PBE gives the (100) surface of Ta2Nb3WC6 (C2/m) (14.1 Å film) a D(E) averaged from about 0.2 eV below to about 0.2 eV above EF of 0.379 states/eV per atom.

r2SCAN gives a (110) thin film of iron rhodium (thickness ~8 Å, Mg replacing the outermost Fe atoms) a D(E) averaged from about 0.2 eV below to about 0.2 eV above EF of 0.423 states/eV per atom, a spin polarization near EF of -19.45 % and a largest on-site spin moment of 3.324 μB.

PBEsol predicts that carbon on the nitrogen site (site 3 of 8) in ordered In₀.₂₅Al₀.₇₅N (P3m1, No. 156) (12.5% C-doped) has an a of 3.194 angstrom, a c lattice constant of 21.29 angstrom, an average nearest-neighbor distance at the 4-coordinate dopant site of 2.112 angstrom and a ΔV_atom/V_atom of 0.905 %.

PBEsol gives the potassium bismuth sulfide (110) surface (P4/mmm, No. 123) (8.9 Å thick layer) (remark: doubtful: the reference from which the result counts may be unsound) a surface energy σ of 0.17 J m-2.

When bulk CsI3 (Pnma) is measured, the band gap is 1.79 eV (single crystal). r2SCAN gives the cesium triiodide (001) surface (Pnma, No. 62) (5.2 Å thick layer) a theoretical band-gap energy of 2.35 eV.

AM05 predicts that LaNi₂Ge₂ (I4/mmm, No. 139) has a cell volume per atom of 16.9 Å3/atom.

PBEsol predicts that YSc2In2N5 (Immm) has a cell volume per atom of 12.4 Å3/atom.

PET-OMat-S (machine-learned potential) predicts that ordered CdSe₀.₇₅Te₀.₂₅ (Pmm2, No. 25) has a cell volume per atom of 31.4 Å3/atom.

r2SCAN+SOC predicts that a neutral Hf interstitial in HfZrTi2Si8 (Cm) (24-atom cell, from the pure elements) (remark: doubtful: it includes the strain energy of another functional's geometry) has a formation energy E_f of 4.20 eV.

LDA gives an atomically thin sheet of portlandite (CaH₂O₂) (3-layer) an IP of 4.90 eV.

PET-OMat-S (machine-learned potential) gives LaPt₂GeSi (Pmm2, No. 25) a ΔHf of -1.04 eV/atom.

PBEsol predicts that ZnIn2Te3Se (Cm) has a reciprocal of the direction-averaged inverse hole effective mass of 0.169 m_0 and an enthalpy of mixing ΔH_mix from the I4̄2m end members ZnIn₂Se₄ and ZnIn₂Te₄ of 6.757 meV atom⁻¹.

PBE gives gold on the magnesium site (3-fold site) in Mg₂AsI (P3m1, No. 156) (1 in every 18, with -0.75% equibiaxial strain parallel to (0001) in the ordered crystal's frame) (remark: doubtful: it includes the strain energy of another functional's geometry) a ΔE_sub of 1.74 eV.

PBE predicts that HfTiGe2Si2 (F222) has a D(E) averaged from about 0.4 eV below to about 0.4 eV above EF of 0.349 states/eV per atom.

As measured, bulk LuNi2B2C (I4/mmm) has a band gap of 0 eV (a metal, no gap). MS2 predicts that the lutetium nickel borocarbide (100) surface (I4/mmm, No. 139) (3.4 Å thick layer) has a theoretical band-gap energy of 0.00 eV.

LDA predicts that a neutral Cu interstitial in Cu2Al3 (P-3m1) (45-atom cell) has a D(E) averaged from about 0.4 eV below to about 0.4 eV above EF of 0.262 states/eV per atom.

PBE+D3(BJ) gives a neutral Sn-on-Te antisite in Sn2S2SeTe (P3m1) (under -0.75% of biaxial strain in the (0001) plane (on the ordered crystal's own axes), 24-atom cell) a D(E) averaged from about 0.4 eV below to about 0.4 eV above EF of 0.330 states/eV per atom.

Experiment gives Pd4Se (P-421c) a = 5.234, c = 5.647 Å (tetragonal) and a density of 10.74 g/cm³ (pycnometry). r2SCAN gives Pd₄Se (P4̄2₁c, No. 114) an a of 5.276 angstrom, a c lattice constant of 5.701 angstrom, a density of 10.56 g cm⁻³, an avg. NN distance rNN of 2.471 angstrom and a minimum atomic pair distance r_min of 2.471 angstrom.

PBE predicts that PtPdGeSi (Pmc2₁, No. 26) has a ΔHf of -0.51 eV/atom.

PBEsol gives a (100) thin film of magnesium fluoride (thickness ~9 Å, Cl replacing the outermost F atoms) an electron affinity (EA) of 4.16 eV.

PBEsol gives phosphorus on the germanium site (next to 4 Ge) in ordered Ge₀.₇₅Si₀.₂₅ (P6₃mc, No. 186) (1 out of 24) (remark: doubtful) a net magnetic moment of the simulation cell (spin only) of 0.180 μB and a largest on-site spin moment of 0.009 μB.

PET-OMat-S (machine-learned potential) gives Hg₂In₃GaSe₈ (C2, No. 5) a cell volume per atom of 29.9 Å3/atom.

SevenNet-l3i5+D3(BJ) (machine-learned potential) predicts that an atomically thin sheet of BiSb₅Se₂Te₇ (Cm, No. 8) (2-layer) has a cleavage energy of 0.42 J m-2.

r2SCAN+D3(BJ)-ATM predicts that the Ru₂B₃ (101̄0) surface (P6₃/mmc, No. 194) (7.5 Å thick layer) has a D(E) averaged from about 0.2 eV below to about 0.2 eV above EF of 0.369 states/eV per atom.

SevenNet-0 (machine-learned potential) predicts that the (110) surface of FeCo4 (I4/mmm) (7.1 Å film) has a surface energy σ of 2.28 J m-2.

LDA gives the ordered Sn₀.₂₅Si₀.₇₅ (112̄0) surface (R3m, No. 160) (H-terminated 8.1 Å slab) (remark: doubtful: it includes the strain energy of another functional's geometry) an E_surf with the bulk solid and H₂ molecules as reference states of 0.080 J m-2.

MACE-MPA-0 (machine-learned potential) gives a neutral oxygen monovacancy (site 3 of 8) in ordered Mg₀.₁₂₅Zn₀.₈₇₅O (Pm, No. 6) (32 atoms per supercell, pure elements as reference) a formation energy E_f of 4.37 eV.

HSE06@PBE gives an atomically thin sheet of HfZrP₂Cl₂ (Pm, No. 6) (1-layer slab) a theoretical minimum direct band gap of 2.852 eV.

LDA predicts that a sheet of Sn2AsBr (Pmn21) (2 layers) has an IP of 5.13 eV.

RPBE gives gallium on the manganese site in Ba₂Mn₂Bi₂O (P6₃/mmc, No. 194) (8.33% Ga-doped) (remark: not the ground state) a D(E) averaged from about 0.4 eV below to about 0.4 eV above EF of 0.294 states/eV per atom, a spin polarization near EF of -38.05 %, a net magnetic moment of the simulation cell (spin only) of 53.09 μB and a largest on-site spin moment of 4.519 μB.

PBE gives a neutral Li vacancy (next to 1 Br and 5 Cl) in Li4Cl3Br (Cmmm) (32-atom cell, from the pure elements) a formation energy E_f of 4.31 eV.

r2SCAN gives Hf₃MoN₄ (Pmn2₁, No. 31) a D(E) averaged from about 0.4 eV below to about 0.4 eV above EF of 0.338 states/eV per atom.